According to r2SCAN, monoclinic CaB2O4 (P21, No. 4) has a calculated band gap of 7.1 eV.
At the r2SCAN level, 9R-Si (R-3m) shows a calculated band gap of 0.7 eV. Experiment gives Si (phase not stated) a band gap of 1.17 eV (indirect, X valley).
According to r2SCAN, CaTb3Sc4Te8 (R-3m) (remark: 4f levels left out) has a calculated band gap of 0.0 eV.
At the HSE06 level, K2Se3 (Immm) shows a calculated band gap of 1.4 eV.
At the HSEsol level, YPtSb (F-43m) shows a calculated band gap of 0.9 eV. When it is measured, the band gap is 0.16 eV (high-temperature resistivity).
According to HSE06, monoclinic Ge(TeO3)2 (P21/c, No. 14) has a calculated band gap of 5.3 eV.
At the r²SCAN+rVV10 level, tolovkite (IrSbS) (P213) shows a calculated band gap of 1.7 eV.
At the HSE06 level, NaCa3Gd4Ti3Ta4NbO28 (P2/m) shows a calculated band gap of 4.2 eV.
At the HSE06 level, triclinic SrPbLa2Ni2Ru2O12 (P1, No. 1) shows a calculated band gap of 2.2 eV.
At the r2SCAN level, orthorhombic MgRhIn4 (Pmma, No. 51) shows a calculated band gap of 0.0 eV.
According to r²SCAN+U, Fe2O3 (C2/m) has a calculated band gap of 1.6 eV. When Fe2O3 (R-3c) is measured, the band gap is 2.08 eV (powder, UV-visible absorption).
At the DD-r²SCANH level, rhombohedral MgNiF6 (R-3, No. 148) shows a calculated band gap of 6.4 eV.
According to r2SCAN, orthorhombic RhPO4 (Cmcm, No. 63) has a calculated band gap of 0.9 eV.
At the HSE06 level, triclinic Mn3ScO6 (P1, No. 1) shows a calculated band gap of 1.9 eV.
According to HSE06, monoclinic Rb2In2TeS3 (C2/c, No. 15) has a calculated band gap of 2.6 eV.
At the HSE06 level, orthorhombic BeScAlTiO6 (Pna21, No. 33) shows a calculated band gap of 5.2 eV.